First-principles data

ordered Ga0.5Al0.25In0.25Se0.5S0.5 [P3m1, trigonal], (1+1) SL; rev-vdW-DF2; V/N 24.5 Å³ per atom
LaScW2Fe2 [Pmna], 2 + 2 superlattice; GGA-PBEsol; V/N 16.8 Å³ per atom
silver aluminum sulfide (AgAlS2) [P3m1, trigonal]; r²SCAN; V/N 18.3 Å³ per atom; vs experimental value: volume = 18.14 Å³/atom (diffraction)
TiSeS [Imma, orthorhombic], (1+1) SL; PET-OMat-S (machine-learned potential); V/N 21.1 Å³ per atom
Rh-Al-Cu compound RhAl2Cu2 [P4/n, tetragonal], (2+2) SL; BEEF-vdW; V/N 13.7 Å³ per atom
Mo-Ni-Pt compound Mo2Ni3Pt3 [R-3m, rhombohedral], (1+1) SL; EAM (force field); V/N 13.6 Å³ per atom
ordered InSb0.5As0.5 [P4/mmm, tetragonal], (1+1) SL; TPSS; V/N 26.0 Å³ per atom
Sr-Ni-Cu-Au compound SrNiCuAu [Pc, monoclinic], (2+2) SL; GGA-PBEsol; V/N 20.3 Å³ per atom
ordered Sn0.125Ge0.125Si0.75 [I-4, tetragonal], (1+1) SL; r²SCAN; V/N 22.0 Å³ per atom
hafnium iridium nickel silicide (HfIrNiSi3) [R3m, rhombohedral]; PET-OMat-S (machine-learned potential); V/N 15.9 Å³ per atom
Zr2NbVC2N2 [P2/m], 2 + 2 superlattice; HSE03+SOC; V/N 11.0 Å³ per atom
Ti-Nb-Co compound TiNbCo4 [Pmma, orthorhombic], (2+2) SL; SevenNet-0 (machine-learned potential); V/N 12.5 Å³ per atom
Mg4Co2Zn3Cd3 [R-3m], 2 + 2 superlattice; GGA-PBEsol; V/N 16.9 Å³ per atom
ReMoS2SeTe [P3m1, trigonal], (1+1) SL; rev-vdW-DF2; V/N 19.8 Å³ per atom
ordered Ga0.5Al0.25In0.25P0.25As0.75 [Pmm2, orthorhombic], (2+2) SL; HSE06; V/N 23.5 Å³ per atom
ordered Sn0.5Ge0.5S2 [I-4, tetragonal], (1+1) SL; GGA-PBEsol; V/N 25.4 Å³ per atom
ordered Zr0.5Ti0.5Si0.5Ge0.5 [Pmmm, orthorhombic], (1+1) SL; LDA; V/N 16.2 Å³ per atom
RhAuIn4 [P4/mmm]; r2SCAN+SOC; V/N 22.2 Å³ per atom
BaPbZn2Sb2F2 [P4mm], 1 + 1 superlattice; PET-MAD-S 1.6 (machine-learned potential); V/N 23.1 Å³ per atom
W2Rh4CuNi [P4/nmm], 2 + 2 superlattice; GGA-PBEsol; V/N 13.4 Å³ per atom
hafnium titanium nitride (Hf2TiN) [Cmmm, orthorhombic]; HSE06; V/N 16.4 Å³ per atom
Ti2Pt2CuPdAu2 [P-4m2], 2 + 2 superlattice; SevenNet-l3i5 (machine-learned potential); V/N 15.6 Å³ per atom
Ca6SeTeS4 [C2, monoclinic]; PET-OMat-S (machine-learned potential); V/N 25.4 Å³ per atom
WV4 [I4/m]; r²SCAN; V/N 13.8 Å³ per atom
MgSnPAs [Cc]; HSE06; V/N 26.2 Å³ per atom
TaSbRh6 [P4/mmm, tetragonal], (1+1) SL; HISS; V/N 14.4 Å³ per atom
ordered Hf0.5Ti0.5W2N [P4mm, tetragonal], (1+1) SL; MACE-MPA-0 (machine-learned potential); V/N 13.5 Å³ per atom
ordered SrYO2I0.5Br0.5 [P4mm, tetragonal], (1+1) SL; HSE06; V/N 22.2 Å³ per atom
Sc-Ni-Ru-Ga compound Sc2NiRuGa2 [Pmma, orthorhombic], (1+1) SL; GGA-PBEsol; V/N 15.4 Å³ per atom
D0a Cu3Al; r2SCAN+rVV10; V/N 11.9 Å³ per atom
Ti-Nb compound TiNb [Pmmn, orthorhombic]; GGA-PBEsol; V/N 17.0 Å³ per atom
Mn-V-Mo compound MnV2Mo [Immm, orthorhombic]; PET-OMat-S (machine-learned potential); V/N 13.3 Å³ per atom